First-principles data

[an estimate of Ce³⁺'s light (r²SCAN+U ΔSCF and a learned potential's force constants)] orthorhombic sodium yttrium orthosilicate (Pnma): estimated Stokes shift of Ce³⁺ = 0.35 eV, estimated width of each of Ce³⁺'s two emission bands at 300 K = 251 meV
[an estimate of Ce³⁺'s light (r²SCAN+U ΔSCF and a learned potential's force constants)] tetragonal calcium thioaluminate (I422): estimated Stokes shift of Ce³⁺ = 0.07 eV, estimated width of each of Ce³⁺'s two emission bands at 300 K = 103 meV
[an estimate of Ce³⁺'s light (PBEsol ΔSCF and a learned potential's force constants)] orthorhombic Ca2F4LiLu2NaO8Si2 (Fdd2): estimated Stokes shift of Ce³⁺ = 0.31 eV, estimated width of each of Ce³⁺'s two emission bands at 300 K = 227 meV
[an estimate of Ce³⁺'s light (r²SCAN+U ΔSCF and a learned potential's force constants)] orthorhombic GdLuO3 (Pnma): estimated Stokes shift of Ce³⁺ = 0.37 eV, estimated width of each of Ce³⁺'s two emission bands at 300 K = 240 meV
[an estimate of Ce³⁺'s light (PBEsol ΔSCF and a learned potential's force constants)] tetragonal Ba2F3LuO2Se4Si2 (P4/mmm): estimated Stokes shift of Ce³⁺ = 0.25 eV, estimated width of each of Ce³⁺'s two emission bands at 300 K = 194 meV
[an estimate of Ce³⁺'s light (r²SCAN+U ΔSCF and a learned potential's force constants)] monoclinic Ca3Li4N6Si2 (C2/m): estimated Stokes shift of Ce³⁺ = 0.20 eV, estimated width of each of Ce³⁺'s two emission bands at 300 K = 198 meV
[an estimate of Ce³⁺'s light (PBEsol ΔSCF and a learned potential's force constants)] CsBaI3 (Pnma): estimated Stokes shift of Ce³⁺ = 0.22 eV, estimated width of each of Ce³⁺'s two emission bands at 300 K = 178 meV
[an estimate of Ce³⁺'s light (PBEsol ΔSCF and a learned potential's force constants)] eringaite (calcium scandium silicate): estimated Stokes shift of Ce³⁺ = 0.26 eV, estimated width of each of Ce³⁺'s two emission bands at 300 K = 219 meV
[an estimate of Ce³⁺'s light (PBEsol ΔSCF and a learned potential's force constants)] monoclinic BCCaO6Y (P2/c), site: Ca: estimated Stokes shift of Ce³⁺ = 0.25 eV, estimated width of each of Ce³⁺'s two emission bands at 300 K = 207 meV
[an estimate of Ce³⁺'s light (PBEsol ΔSCF and a learned potential's force constants)] LiYGaPN4 (I-4): estimated Stokes shift of Ce³⁺ = 0.15 eV, estimated width of each of Ce³⁺'s two emission bands at 300 K = 161 meV
[an estimate of Ce³⁺'s light (PBEsol ΔSCF and a learned potential's force constants)] orthorhombic calcium yttrium aluminate (Pnma): estimated Stokes shift of Ce³⁺ = 0.36 eV, estimated width of each of Ce³⁺'s two emission bands at 300 K = 261 meV
[an estimate of Ce³⁺'s light (PBEsol ΔSCF and a learned potential's force constants)] high-temperature hexagonal barium aluminum oxide (remark: in a strongly distorted host): estimated Stokes shift of Ce³⁺ = 0.37 eV, estimated width of each of Ce³⁺'s two emission bands at 300 K = 240 meV